First-principles data

With DFT (PBEsol), we obtain for monoclinic AsIn<sub>6</sub>P<sub>5</sub> (#6) a volume of 25.8 Å³ per atom.
Calculations on tetragonal Al<sub>2</sub>BiO<sub>6</sub>Sc (#121) (under an applied pressure of 4 GPa) with DFT (LDA) yield a volume of 9.6 Å³ per atom.
Calculations on tetragonal Hf<sub>2</sub>IPSn<sub>2</sub> (#99) with optB86b-vdW yield a volume of 22.4 Å³ per atom.
Calculations on hexagonal MoNbSe<sub>4</sub> (#187) ((0001) biaxial strain, ε = +1.6%) with PBE+D3(BJ) yield a volume of 20.9 Å³ per atom.
With GFN1-xTB (tight binding), we obtain for CuAu-ordered Ga2PAs (P-4m2) a volume of 23.2 Å³ per atom.
With DFT (r2SCAN), we obtain for CoNi4Si10 (I4/mmm) (+2% biaxial strain in the (001) plane) a volume of 13.0 Å³ per atom.
Calculations on tetragonal Al<sub>2</sub>TaTi (#139) with PET-OMat-S (machine-learned potential) yield a volume of 16.4 Å³ per atom.
Calculations on trigonal Mn<sub>2</sub>Pd (#164) with PET-OMat-S (machine-learned potential) (remark: not the ground state) yield a volume of 14.6 Å³ per atom.
With DFT (PBE), we obtain for monoclinic COW<sub>2</sub> (#9) (under an applied pressure of 6 GPa) a volume of 10.5 Å³ per atom.
With DFT (PBE), we obtain for monoclinic HfN<sub>3</sub>Nb<sub>2</sub> (#12) a volume of 11.1 Å³ per atom.
Calculations on tetragonal MgNbO<sub>6</sub>Ta (#113) ((001) biaxial strain, ε = -2.4%) with PET-OMat-S (machine-learned potential) yield a volume of 11.5 Å³ per atom.
Calculations on tetragonal Co<sub>3</sub>FeMnNi<sub>3</sub> (#99) with MACE-MPA-0 (machine-learned potential) yield a volume of 11.3 Å³ per atom.
Measurements on unstrained Al2MgO4 (Fd-3m) find a volume of 9.87 Å³/atom (diffraction). Calculations on orthorhombic Al<sub>2</sub>MgO<sub>4</sub> (#74) ((010) biaxial strain, ε = -1.2%) with PET-OMat-S (machine-learned potential) yield a volume of 9.4 Å³ per atom.
With GFN1-xTB (tight binding), we obtain for rhombohedral AlGa<sub>4</sub>InP<sub>6</sub> (#146) a volume of 22.7 Å³ per atom.
Calculations on monoclinic Au<sub>2</sub>CoCu<sub>3</sub> (#10) ((001) biaxial strain, ε = -0.5%) with PET-OMat-S (machine-learned potential) yield a volume of 13.7 Å³ per atom.
With DFT (PBEsol), we obtain for trigonal CGe<sub>3</sub> (#156) a volume of 17.1 Å³ per atom.
With DFT (PBEsol), we obtain for monoclinic CdHgTe<sub>4</sub>Zn<sub>2</sub> (#8) a volume of 30.8 Å³ per atom.
Calculations on hexagonal AlInO<sub>3</sub> (#194) ((0001) biaxial strain, ε = +1.5%) with LAK yield a volume of 11.3 Å³ per atom.
Calculations on tetragonal Co<sub>3</sub>Ni<sub>3</sub>PtW (#115) (ε_[110] = -2%, uniaxial) with CHGNet 0.3.0 (machine-learned potential) yield a volume of 11.9 Å³ per atom.
Calculations on monoclinic ordered Si<sub>0.5</sub>Ge<sub>0.5</sub> (#8) with Tersoff (force field) yield a volume of 21.3 Å³ per atom.
With MS2, we obtain for Ga3Al2InN3P3 (P31m) a volume of 16.1 Å³ per atom.
With SevenNet-l3i5 (machine-learned potential), we obtain for YRu3Si2 (P6/mmm) a volume of 16.3 Å³ per atom.
With DFT (PBE), we obtain for tetragonal O<sub>6</sub>ReW (#123) (under an applied pressure of 5 GPa) a volume of 13.6 Å³ per atom.
With DFT (r2SCAN), we obtain for cubic Al<sub>2</sub>NbNi (#225) a volume of 14.3 Å³ per atom.
With DFT (PBEsol), we obtain for tetragonal ordered Hf<sub>0.5</sub>Zr<sub>0.5</sub>O<sub>2</sub> (#115) a volume of 10.9 Å³ per atom.
Experimentally, unstrained HgO (Imm2) has a volume of 16.13 Å³/atom (diffraction). With PBE+D3(BJ), we obtain for hexagonal HgO (ε_[1-100] = -0.75%, uniaxial) a volume of 16.9 Å³ per atom.
With DFT (LDA), we obtain for hexagonal B<sub>5</sub>InP<sub>6</sub> (#189) a volume of 16.8 Å³ per atom.
Calculations on Cs2YAgF6 (Fm-3m) (+1.5% biaxial strain in the (110) plane) with PET-MAD-S 1.6 (machine-learned potential) yield a volume of 20.0 Å³ per atom.
With optB86b-vdW, we obtain for tetragonal CoMo<sub>2</sub>Ru (#123) a volume of 13.6 Å³ per atom.
With GFN1-xTB (tight binding), we obtain for rhombohedral ordered Sn<sub>0.1</sub>Ge<sub>0.9</sub> (#160) a volume of 25.1 Å³ per atom.
With GFN1-xTB (tight binding), we obtain for GeSi7 (P-43m) a volume of 22.3 Å³ per atom.
Calculations on trigonal Bi<sub>3</sub>SeTe<sub>2</sub> (#164) with PBE+D4 yield a volume of 32.4 Å³ per atom.